- CoPt2NiGe4 (Pm), +1.6% uniaxial strain along [100]: PET-OMat-S (machine-learned potential) average volume per atom 15.2 A^3/atom
- Zr3C2N (P63/mcm): DFT (PBEsol) average volume per atom 12.4 A^3/atom
- ZnCdSc4O8 (F-43m): r2SCAN meta-GGA average volume per atom 12.6 A^3/atom
- zinc-blende gallium(III) nitride: r2SCAN meta-GGA average volume per atom 11.4 A^3/atom; vs observed: GaN (P63mc): volume 11.52 Å³/atom (diffraction)
- L12 Pd3Fe (Pm-3m): PW91 average volume per atom 14.7 A^3/atom
- ZrNbTa2Si4 (Pmmm), at 9 GPa: PET-OMat-S (machine-learned potential) average volume per atom 15.6 A^3/atom
- carbon dioxide (Ima2), biaxial ε_∥ = -2%, (010) plane: DFT (PBEsol) average volume per atom 9.1 A^3/atom; vs observed: unstrained CO2 (Pa-3): volume 14.82 Å³/atom (150 K, diffraction)
- Zn5S3SeTe (R3m), biaxial ε_∥ = -1.2%, (0001) plane: DFT (PBE) average volume per atom 22.3 A^3/atom
- SnSi3 (P3m1): GFN1-xTB (tight binding) average volume per atom 24.1 A^3/atom
- YGaAl2N4 (P3m1): MACE-MPA-0 (machine-learned potential) average volume per atom 12.7 A^3/atom
- Li4BiH4 (I4/m): DFT (PBEsol) average volume per atom 10.8 A^3/atom
- Nb5TiC3B3 (P3m1), P = 7.5 GPa: PET-MAD-S 1.6 (machine-learned potential) average volume per atom 11.3 A^3/atom
- TiNbAlC (P-3m1): PET-OMat-S (machine-learned potential) average volume per atom 14.4 A^3/atom
- Cd2Zr2P3Cl3 (C2/m), +1% [001] uniaxial strain: PBE+D3(BJ) average volume per atom 22.5 A^3/atom
- B1 titanium monocarbide: DFT (PBE) average volume per atom 10.2 A^3/atom; vs observed: volume 10.13 Å³/atom (diffraction)
- W2Se3Te (P-3m1), P-3m1 ordered phase, 6% dissimilar pairs: PET-OMAD-S+D3(BJ) (machine-learned potential) average volume per atom 19.8 A^3/atom
- ScYO3 (R-3c): r2SCAN meta-GGA average volume per atom 14.0 A^3/atom
- CuAu-ordered GaInP2: GFN1-xTB (tight binding) average volume per atom 24.1 A^3/atom
- α-quartz silicon dioxide (P3_221), biaxial ε_∥ = +0.5%, (0001) plane: Tersoff (force field) average volume per atom 13.8 A^3/atom; vs observed: unstrained SiO2 (P3121): volume 12.56 Å³/atom (diffraction)
- InGaAsSb (R3m), biaxial ε_∥ = -1.5%, (0001) plane: DFT (PBE) average volume per atom 29.4 A^3/atom
- MgCdCo4O6 (Cm): DFT (PBE) (remark: not the ground state) average volume per atom 12.7 A^3/atom
- Mg4TeO7 (F-43m), -2.4% biaxial strain in the (001) plane: PET-OMat-S (machine-learned potential) average volume per atom 13.4 A^3/atom
- Ti3Nb3C4Si2 (P3m1): DFT (PBEsol) average volume per atom 12.2 A^3/atom
- lead zirconate titanate 50/50 (I4mm): PET-OMAD-S (machine-learned potential) average volume per atom 13.3 A^3/atom